First-principles data

monoclinic CoSnF₈ (space group C2) | r2SCAN+U | ΔH_f: -2.11 eV/atom
tetragonal Cu₂MnFeS₄ (space group I4̄) | r2SCAN meta-GGA | maximum local magnetic moment: 3.67 μB | saturation magnetic polarisation J_s: 0.08 T | absolute spin polarisation at the Fermi level: 77 % | magnetic energy difference ΔE = E_other − E_FM (lowest-energy other order): -94 meV per magnetic atom
LiInSe2 (space group Ibam) | r2SCAN+rVV10 | ΔH_f: -0.92 eV/atom
trigonal Th₂N₂Te (space group P3̄m1) | DFT (PBE) | average volume per atom: 22.0 Å³ per atom [measured: Th2N2Te (I4/mmm): volume = 21.81 Å³/atom (diffraction)]
tetragonal Rb₂CuCoBr₆ (space group I4/mmm) | HSE06 hybrid DFT | computed band gap: 1.49 eV
rhombohedral SrSn₂As₂ (space group R3̄m) | r2SCAN+rVV10 | shear elastic modulus: 35 GPa | Young's modulus (Y): 85 GPa
cubic K₂AlCrF₆ (space group Fm3̄m) | r2SCAN+U | ΔH_f: -3.06 eV/atom
orthorhombic Li₂MnN₂H₂ (space group Ibam) | r2SCAN+rVV10 | computed E_g (direct): 2.25 eV
hexagonal Ni₃Si (space group P6₃/mmc) | r2SCAN meta-GGA | average volume per atom: 10.4 Å³ per atom
trigonal Li₂ZrCl₆ (space group P3̄1m) | HSE06 hybrid DFT | computed band gap: 4.53 eV
orthorhombic YRhSn (space group Pnma) | r2SCAN meta-GGA | calculated density: 8.12 g cm⁻³ | energy above the convex hull of competing phases: -47 meV per atom | cohesive energy per atom: 5.22 eV/atom | Fermi-level density of states: 0.51 per eV per atom
orthorhombic CoMoCl₅ (space group C222₁) | r2SCAN+U+rVV10 | computed E_g (direct): 3.06 eV
monoclinic CaFeO₂Cl (space group C2/m) | PBEsol+DMFT at 600 K | magnetic-ion contribution to the states at the poorer edge of that gap: 43 %
tetragonal EuOCl (space group P4/nmm) | r2SCAN+rVV10 | magnetic moment: 2.00 Bohr magnetons per atom
K2Na2Zn2PbGe (space group Pmmn) | HSE06 hybrid DFT | computed E_g (direct): 0.35 eV
rhombohedral NaSb(BO₃)₂ (space group R3̄) | r2SCAN meta-GGA | magnetic moment: 0.00 Bohr magnetons per atom
cubic EuCrO₃ (space group Pm3̄m) | DFT (PBE) | average volume per atom: 11.2 Å³ per atom
Rb2MgI4 (space group I4/mmm) | HSEsol | computed E_g (direct): 3.92 eV | computed E_g^SOC: 3.37 eV | calculated density: 3.92 g cm⁻³ | energy above the convex hull of competing phases: 32 meV per atom
Rb2MoBr6 (space group P4/mnc) | r2SCAN+U+rVV10 | ΔH_f: -1.33 eV/atom
triclinic Cs₃NiO₂(TeO₃) (space group P1̄) | r2SCAN meta-GGA | magnetic moment: 0.10 Bohr magnetons per atom
tetragonal Tl₂PdF₄ (space group I4/mmm) | r2SCAN meta-GGA | calculated density: 7.77 g cm⁻³ | cohesive energy per atom: 3.40 eV/atom
orthorhombic Ca₂CrVO₆ (space group Ima2) | a study of an altermagnet's splitting in HSE06 (with r2SCAN+U's k-mesh correction) (remark: from a coarse k-mesh) | average altermagnetic splitting ⟨ΔE⟩ from HSE06: 0.012 eV
orthorhombic LiBC₃ (space group Cmmm) | DFT (PBEsol) | magnetic moment: 0.00 Bohr magnetons per atom
orthorhombic CaMgAlF₇ (space group Imma) | r2SCAN meta-GGA | calculated density: 3.03 g cm⁻³ | cohesive energy per atom: 5.29 eV/atom